DFT results

CsRb3I8 (Cm, no. 8) / PET-OMAD-S (machine-learned potential) / formation energy per atom: -1.2 eV atom⁻¹
MgHg2Zn4O7 (R3m) / PBEsol / formation energy per atom: -1.2 eV atom⁻¹
Ta2Al3Si (Fmmm, no. 69) / PET-MAD-S 1.6 (machine-learned potential) / formation energy per atom: 0.0 eV atom⁻¹
In2GaAl2As5 (I-4m2, no. 119) / r2SCAN / formation energy per atom: -0.5 eV atom⁻¹
BiSb3Te4S2 (Pm, no. 6) / r²SCAN+D3(BJ) / formation energy per atom: -0.2 eV atom⁻¹
TaSi2C3 (I-4m2, no. 119) / HSE06 (remark: doubtful: it includes the strain energy of another functional's geometry) / formation energy per atom: 0.1 eV atom⁻¹
MgPtAl5 (P4/mmm, no. 123) / r2SCAN / formation energy per atom: -0.4 eV atom⁻¹
B33 HfPt / optB88-vdW (remark: doubtful: it includes the strain energy of another functional's geometry) / formation energy per atom: -1.2 eV atom⁻¹ [measured: formation enthalpy = -226 kJ/mol (experimental value quoted from Gachon et al.)]
CsRbK2Zn2O4 (Amm2, no. 38) / rMS-RPBEl / formation energy per atom: -1.2 eV atom⁻¹
TiVNb2O8 (Immm, no. 71) / r2SCAN / formation energy per atom: -2.9 eV atom⁻¹
In3Al2N2P3 (R3m, no. 160) / PBEsol / formation energy per atom: -0.2 eV atom⁻¹
Mg4Pb2Se5S (C2/m, no. 12) / r2SCAN / formation energy per atom: -1.2 eV atom⁻¹
Hf3SeS4Te (P1, no. 1) / r²SCAN+rVV10 (remark: doubtful: it includes the strain energy of another functional's geometry) / formation energy per atom: -1.7 eV atom⁻¹
HfTi2 (P-62m) / PET-OMat-S (machine-learned potential) / formation energy per atom: 0.0 eV atom⁻¹
K3BO3 (P63/m) / r2SCAN / formation energy per atom: -2.1 eV atom⁻¹
LaIrPt (Imma) / MS-B86bl (remark: doubtful: it includes the strain energy of another functional's geometry) / formation energy per atom: -0.9 eV atom⁻¹
Ta4Nb3 (R-3m, no. 166) / LDA / formation energy per atom: 0.0 eV atom⁻¹
Pd2CdCu3 (P4/mmm) / PBEsol / formation energy per atom: -0.1 eV atom⁻¹
Ag2HgSbTe4 (I-42m, no. 121) / HSE06 / formation energy per atom: -0.1 eV atom⁻¹
In7AlN4P4 (P3m1, no. 156) / r²SCAN-L / formation energy per atom: -0.1 eV atom⁻¹
palladium silicide (Fm-3m, no. 225) / r2SCAN / formation energy per atom: -0.6 eV atom⁻¹ [measured: Pd2Si (P-62m): formation enthalpy = -240.2 kJ/mol]
Mg3Hf4Zr2N3 (P-1, no. 2) / r2SCAN / formation energy per atom: -0.9 eV atom⁻¹
HfRuAl2 (F-43m, no. 216) / PET-OMAD-S (machine-learned potential) / formation energy per atom: -0.4 eV atom⁻¹
LiLuS2 (I41/amd, no. 141) / SCAN / formation energy per atom: -2.1 eV atom⁻¹